Formula  Symmetry  Case  Method  Theoretical smallest direct gap [eV]  experiment
CsInCl$_{2}$  Cmcm, No. 63  under +4.5% shear between [100] and [001]  LAK  2.016  -
ordered Ga$_{0.5}$Al$_{0.5}$P$_{0.5}$As$_{0.5}$  Pmm2, No. 25  +0.5% (001) biaxial strain  PBEsol+D3(BJ)  1.327  -
SnWO$_{5}$  Pm, No. 6  -0.8% (001) biaxial strain  hybrid DFT (HSE06)  2.439  -
beta-tridymite SiO2  P63/mmc  -  DFT (r2SCAN)  6.028  SiO2 (P42/mnm): optical gap = 8.75 eV (single crystal, 290 K, optical absorption threshold)